{"formula": "PdSb", "sg": "F-43m, No. 216", "xc": "MACE-MPA-0 (machine-learned potential)", "relative energy vs. the P63/mmc polymorph [meV per atom]": 377.0}
{"formula": "beta-quartz GeO2", "xc": "DFT (r2SCAN)", "remark": "doubtful", "relative energy vs. the P63/mmc polymorph [meV per atom]": -59.40}
{"formula": "MgZn2", "sg": "C2/c, No. 15", "xc": "PET-OMAD-S (machine-learned potential)", "relative energy vs. the P63/mmc polymorph [meV per atom]": 110.8}
{"formula": "NiAs", "sg": "Fm-3m, No. 225", "xc": "DFT (PBEsol)", "remark": "doubtful: it includes the strain energy of another functional's geometry", "relative energy vs. the P63/mmc polymorph [meV per atom]": 275.7}
{"formula": "Cu", "sg": "I4/mmm, No. 139", "xc": "SevenNet-l3i5 (machine-learned potential)", "relative energy vs. the P63/mmc polymorph [meV per atom]": 26.73}
{"formula": "rhombohedral graphite (C)", "case": "C2/m symmetry prior to optimization", "xc": "optB86b-vdW", "relative energy vs. the P63/mmc polymorph [meV per atom]": 0.15}
{"formula": "Na2O", "sg": "Fm-3m, No. 225", "xc": "MACE-MPA-0 (machine-learned potential)", "relative energy vs. the P63/mmc polymorph [meV per atom]": -162.6}
{"formula": "zinc-blende NbN", "sg": "F-43m", "xc": "PET-OMat-S (machine-learned potential)", "relative energy vs. the P63/mmc polymorph [meV per atom]": 359.9}
{"formula": "GaS", "sg": "R-3m, No. 166", "xc": "PBE+D3(BJ)", "relative energy vs. the P63/mmc polymorph [meV per atom]": 5.20}
{"formula": "B2 AuZn", "sg": "Pm-3m", "xc": "rSCAN", "remark": "doubtful: it includes the strain energy of another functional's geometry", "relative energy vs. the P63/mmc polymorph [meV per atom]": -51.66}
{"formula": "CuSe", "sg": "P4/nmm, No. 129", "xc": "PET-OMat-S (machine-learned potential)", "remark": "doubtful: it includes the strain energy of another functional's geometry", "relative energy vs. the P63/mmc polymorph [meV per atom]": 34.10}
{"formula": "ZrN", "sg": "P63/mmc", "case": "started as P-3m1", "xc": "PET-OMAD-S (machine-learned potential)", "relative energy vs. the P63/mmc polymorph [meV per atom]": 0.00}
{"formula": "GeC", "sg": "P6_3/mmc, No. 194", "case": "starting prototype: NiAs", "xc": "PET-MAD-S 1.6 (machine-learned potential)", "remark": "doubtful: it includes the strain energy of another functional's geometry", "relative energy vs. the P63/mmc polymorph [meV per atom]": 626.8}
{"formula": "FeS", "sg": "Pnma", "xc": "DFT (r2SCAN)", "remark": "doubtful: it includes the strain energy of another functional's geometry", "relative energy vs. the P63/mmc polymorph [meV per atom]": 9.48}
{"formula": "hexagonal close-packed Mg", "case": "relaxed from hcp", "xc": "revPBE", "remark": "doubtful: it includes the strain energy of another functional's geometry", "relative energy vs. the P63/mmc polymorph [meV per atom]": -6.21}
{"formula": "rock-salt HfN", "xc": "revPBE", "remark": "doubtful: it includes the strain energy of another functional's geometry", "relative energy vs. the P63/mmc polymorph [meV per atom]": -22.88}
{"formula": "BP", "sg": "Fmm2, No. 42", "xc": "GFN1-xTB (tight binding)", "relative energy vs. the P63/mmc polymorph [meV per atom]": 2.74}
{"formula": "CuSn3", "sg": "Pm-3m, No. 221", "xc": "DFT (PBE)", "remark": "doubtful: it includes the strain energy of another functional's geometry", "relative energy vs. the P63/mmc polymorph [meV per atom]": 55.63}
{"formula": "Ti3Ga", "sg": "Fm-3m, No. 225", "xc": "DFT (PBEsol)", "relative energy vs. the P63/mmc polymorph [meV per atom]": 136.2, "VRH Poisson's ratio": 0.369}
{"formula": "B1 AlN", "xc": "DFT (PBE)", "relative energy vs. the P63/mmc polymorph [meV per atom]": 56.77}
{"formula": "rhombohedral MoB2", "xc": "SCAN", "remark": "doubtful: it includes the strain energy of another functional's geometry", "relative energy vs. the P63/mmc polymorph [meV per atom]": -4.08}
{"formula": "InS", "sg": "Fm-3m, No. 225", "xc": "r2SCAN+D3(BJ)", "remark": "doubtful: it includes the strain energy of another functional's geometry", "relative energy vs. the P63/mmc polymorph [meV per atom]": 141.4}
{"formula": "Sn", "sg": "Ia-3", "xc": "GFN1-xTB (tight binding)", "relative energy vs. the P63/mmc polymorph [meV per atom]": 40.17}
{"formula": "MgO", "sg": "Pm-3n", "xc": "SevenNet-l3i5 (machine-learned potential)", "relative energy vs. the P63/mmc polymorph [meV per atom]": 89.83}
{"formula": "FeAs", "sg": "Fm-3m, No. 225", "xc": "MS2", "remark": "not the ground state; doubtful: it includes the strain energy of another functional's geometry", "relative energy vs. the P63/mmc polymorph [meV per atom]": 417.1}
{"formula": "hexagonal-diamond Ge", "sg": "P63/mmc", "case": "started as lonsdaleite", "xc": "DFT (PBEsol)", "relative energy vs. the P63/mmc polymorph [meV per atom]": 5.46, "VRH Poisson's ratio": 0.218, "theoretical Vickers hardness (Hv, empirical model) [GPa]": 6.968, "vL (polycrystal) [km/s]": 4.936, "transverse wave speed cT in a polycrystalline solid [km/s]": 2.964, "elastic-constant Debye temperature TD [K]": 343.4, "experiment": "Ge (Fd-3m): Poisson's ratio 0.207 (isotropic average of measured elastic constants), Knoop hardness 750 kgf/mm², longitudinal speed of sound 5.32 km/s; Ge (cubic, Fd-3m): transverse speed of sound 3.2 km/s; Ge (diamond, Fd-3m): Debye temperature 374 K (300 K)"}
{"formula": "HgBiO2", "sg": "C2/m, No. 12", "xc": "MACE-MPA-0 (machine-learned potential)", "remark": "doubtful: it includes the strain energy of another functional's geometry", "relative energy vs. the P63/mmc polymorph [meV per atom]": -109.8}
{"formula": "γ-InSe", "sg": "R3m", "xc": "optB88-vdW", "remark": "doubtful: it includes the strain energy of another functional's geometry", "relative energy vs. the P63/mmc polymorph [meV per atom]": -1.61}
{"formula": "δ1-MoN", "xc": "PET-OMAD-S (machine-learned potential)", "relative energy vs. the P63/mmc polymorph [meV per atom]": 81.03}
{"formula": "PtSb", "sg": "P6_3/mmc, No. 194", "case": "from an initial WZ structure", "xc": "DFT (LDA)", "remark": "doubtful: it includes the strain energy of another functional's geometry", "relative energy vs. the P63/mmc polymorph [meV per atom]": 315.1}
{"formula": "α-quartz SiO2", "xc": "DFT (PBE)", "relative energy vs. the P63/mmc polymorph [meV per atom]": -1.31}
{"formula": "Cs2Se", "sg": "P21/c", "xc": "revPBE+D3(BJ)", "remark": "doubtful: it includes the strain energy of another functional's geometry", "relative energy vs. the P63/mmc polymorph [meV per atom]": -39.68}